Calculated properties

Q: What does DFT (r2SCAN) give for BaTiO3 (space group C2221)?
A: The mass per unit volume is 5.81 g/cm3, the E_hull (compound itself excluded from the hull) is 6 meV per atom and the atomisation energy per atom is 6.45 eV per atom.
Experiment gives BaTiO3 (tetragonal, P4mm) a density of 6000 kg/m³.

Task: estimate the DFT (r2SCAN) result for europium silver gold antimonide (Eu2AgAuSb2) (space group P-6m2, #187).
Answer: bulk modulus 53 GPa

Task: estimate the DFT (r2SCAN) result for trivanadium heptoxide (space group C2/m, #12).
Answer: E_form -2.47 eV per atom
Experiment gives V3O7 (C2/c) a formation enthalpy of -2327.9 kJ/mol (298 K).

Q: What does DFT (PBE) give for Rb2PdP2 (space group Cmcm)?
A: The magnetic moment per atom is 0.00 μB/atom.

Task: estimate the r2SCAN+U+rVV10 result for manganese metasilicate (space group R-3, #148).
Answer: mass per unit volume 4.61 g/cm3 and E_hull (compound itself excluded from the hull) 91 meV per atom
Experimentally, MnSiO3 (P-1) has a density of 3.72 g/cm³ (298 K).

Q: What does DFT (r2SCAN) give for sodium lanthanum oxide (space group Pmmn, #59)?
A: The E_form is -2.86 eV per atom.

Task: estimate the DFT (r2SCAN) result for stannite copper cobalt tin selenide.
Answer: max. atomic moment 2.27 μB, magnetisation μ0M 0.00 T and E(lowest non-FM order) − E(FM) -34 meV per magnetic atom

Q: What does DFT (r2SCAN) give for bismuth ferrite (space group Cc, #9)?
A: The calculated direct band gap is 1.86 eV.

Task: estimate the r2SCAN0 result for RbLi2F3 (space group I4/mmm).
Answer: calculated E_gap 10.97 eV

Task: estimate the hybrid DFT (HSE06) result for potassium zinc sulfide (K2ZnS2) (space group Ibam, #72).
Answer: calculated E_gap 3.91 eV
Experiment gives K2ZnS2 (Ibam) a band gap of 3.9 eV (powder, diffuse reflectance).

Q: What does DFT (PBE) give for lithium manganese arsenide (LiMnAs) (space group P4/nmm, #129)?
A: The max. atomic moment is 3.13 μB, the magnetisation μ0M is 0.00 T and the E(lowest non-FM order) − E(FM) is -117 meV per magnetic atom.
In experiments on it, the ordered moment is 3.72 μB (for Mn, at 1.6 K, by neutron diffraction, on a powder).

Q: What does r2SCAN+U give for lithium chromium oxide (LiCr3O8) (space group Pnnm, #58)?
A: The mass per unit volume is 3.46 g/cm3 and the E_hull (compound itself excluded from the hull) is -13 meV per atom.

Task: estimate the DFT (r2SCAN) result for aluminum tetraoxycarbide (space group I-4, #82).
Answer: magnetic moment per atom 0.00 μB/atom

Task: estimate the DFT (PBEsol) result for Ca2PdPt2Be intermetallic (space group C2/m, #12).
Answer: mass per unit volume 9.60 g/cm3 and density of states at the Fermi level 0.27 per eV per atom

Task: estimate the vdW-DF-cx result for NbSeCl (space group P-3m1).
Answer: calculated direct band gap 1.02 eV

Task: estimate the DFT (PBE) result for TaMnGe (space group P-62m).
Answer: mass per unit volume 11.64 g/cm3, E_hull (compound itself excluded from the hull) 15 meV per atom, atomisation energy per atom 5.55 eV per atom and density of states at the Fermi level 0.53 per eV per atom